Simulation summary

Formula; Space group; System; Method; Remark; Result; experimental value
Bi4Sb2STe8; No. 12; two-dimensional crystal, 1 ML; HSE06; -; computed E_g (direct) 1.458 eV; -
Zn3S2Se (11-20); No. 156; thickness t = 3.9 Å; PBE+D3(BJ); -; electron affinity 3.20 eV; -
ordered Sn0.5Ge0.5HfO3; -; two-dimensional crystal; MS2; doubtful; ionization potential 6.12 eV; -
ordered Cd0.75Hg0.25Te0.75S0.25; No. 8; -; Stillinger-Weber (force field); -; average volume per atom 31.5 Å3/atom; -
NbVN2; Pmm2; Ta substituting for V, 1 in 8; PBE; -; ΔE_sub -0.16 eV; -
ordered Hf0.5Zr0.5Se2 (11-20); No. 166; thickness t = 4.9 Å; r²SCAN; -; electron affinity 4.72 eV; -
Mn2AlSb; -; (100) surface slab, roughly 10 angstroms thick, using the ordered phase's crystallographic axes; r²SCAN; -; net spin moment 1.57 μB per atom; -
Cu2TlSe2 (100); No. 139; thickness t = 5.7 Å; r²SCAN; -; surface formation energy 0.40 J/m²; -
cubic gallium mononitride; -; -; HSE06@PBE; -; computed E_g (direct) 2.743 eV; band gap 3.3 eV (cubic)
CoCuGeSi (010); No. 26; thickness t = 17.2 Å; PET-OMat-S (machine-learned potential); -; surface formation energy 1.34 J/m²; -
MoIr (11-20); No. 187; thickness t = 8.3 Å; PBEsol; -; surface formation energy 3.42 J/m²; -
elemental chromium; No. 229; -; PBE; doubtful; unit-cell edge length a 2.848 Å; a = 2.885 Å (bcc)
CsCl-type MgAu; -; neutral Au-on-Mg antisite defect, cell size N_atoms = 32; PBE+D3; -; density of electronic states g(E) within roughly 0.4 eV on either side of the Fermi level 0.259 states/eV per atom; -
CsGdCdTe3; No. 63; Te-site Bi (3-fold site), on 1 of 18 sublattice sites; r²SCAN; -; "total spin moment m_s of the cell 43 μB; maximum spin magnetic moment on a single atom 7.048 μB"; -
rock-salt PbSe; Fm-3m; (110) surface, 13.1 Å film; HSE06@PBE; -; electron affinity 3.67 eV; PbSe (Fm-3m): electron affinity 4.2 eV
dicobalt carbide; No. 58; -; PET-OMat-S (machine-learned potential); -; average volume per atom 9.1 Å3/atom; volume 9.38 Å³/atom (diffraction)